First-principles data

1. ceria (cerium(IV) oxide) (Fm-3m): r²SCAN G-modulus 78 GPa, Young's modulus 206 GPa [observed: shear modulus = 82.7 GPa (cubic fluorite, ceramic, ultrasonic shear sound speed and XRD density), Young's modulus = 200 GPa (ceramic, 297 K)]
2. hexagonal TiFeGe (titanium iron germanide) (P-62m), no spin: r²SCAN G-modulus 81.7 GPa, Young's modulus 214 GPa
3. Hg3Au2S4 (C2/c): r²SCAN+rVV10 G-modulus 8 GPa, Young's modulus 23 GPa
4. orthorhombic Hg3Br5Cl (Cmc21): r²SCAN+rVV10 G-modulus 6 GPa, Young's modulus 15 GPa
5. rhombohedral intermetallic KNa5Bi2 (R-3m): r²SCAN+rVV10 G-modulus 13 GPa, Young's modulus 32 GPa
6. orthorhombic Ca2AlSi2 (calcium aluminum silicide) (Cmcm): r²SCAN G-modulus 38 GPa, Young's modulus 94 GPa
7. LaCo3B2 (P6/mmm): r²SCAN G-modulus 114 GPa, Young's modulus 286 GPa
8. B2 PdIn: r²SCAN G-modulus 35 GPa, Young's modulus 97 GPa